HSE06+D3(BJ) gives C24H20ClNO2Se2 (space group P-1) a volume of 11.0 Å³/atom. HSE06+D3 predicts that Se2O (space group No. 5) (remark: doubtful: it relaxed to a cell whose proportions differ from the given one's by over 8%) has a volume of 22.1 Å³/atom. PBEsol gives Sr2FeTaO6 (strontium iron tantalum oxide) (space group No. 225) a volume of 12.5 Å³/atom. In the lab, Sr2FeTaO6 (P21/c) shows a volume of 12.57 Å³/atom (diffraction). r2SCAN+D3(BJ) predicts that Nb2CS2 (space group No. 166) (+0.8% uniaxial strain parallel to [11-20]) has a volume of 15.8 Å³/atom. Experiment gives unstrained Nb2CS2 (R-3m) a volume of 15.76 Å³/atom (diffraction). PBEsol predicts that the Co-Cu-Ag-Pt compound Co2Cu4AgPt (space group No. 25) has a volume of 12.4 Å³/atom. HSE06+D3 predicts that TeAsBr (space group No. 12) has a volume of 28.8 Å³/atom. SevenNet-l3i5 (machine-learned potential) gives Nb3Co2NiSi3 (niobium cobalt nickel silicide) (space group No. 156) (+2% uniaxial strain parallel to [0001]) a volume of 15.3 Å³/atom. SevenNet-l3i5 (machine-learned potential) gives the Rh-Co-Ga compound RhCo4Ga5 (space group No. 123) (-0.5% uniaxial strain parallel to [001]) a volume of 12.4 Å³/atom. r2SCAN predicts that AlGaTa2O8 (space group Cm) has a volume of 12.2 Å³/atom. r2SCAN gives C15 ZrCo2 (space group Fd-3m) a volume of 13.3 Å³/atom. As measured, it has a volume of 13.89 Å³/atom (diffraction). r2SCAN predicts that Hg2MgSSe2 (space group No. 156) has a volume of 21.9 Å³/atom. r2SCAN gives KLi3Ta4O12 (potassium lithium tantalum oxide) (space group No. 204) a volume of 11.0 Å³/atom. PBEsol predicts that Ag2SiTe3 (space group No. 44) (-0.75% uniaxial strain parallel to [100]) has a volume of 29.4 Å³/atom. PET-OMat-S+D3(BJ) (machine-learned potential) gives wurtzite InSb a volume of 35.1 Å³/atom. In the lab, InSb (F-43m) shows a volume of 33.85 Å³/atom (diffraction). PBEsol predicts that β-CuPd has a volume of 13.0 Å³/atom. When CuPd (Pm-3m) is measured, the volume is 13.34 Å³/atom (diffraction). r2SCAN-L predicts that rock-salt InTe has a volume of 30.7 Å³/atom. Measurements on it find a volume of 29.22 Å³/atom (diffraction).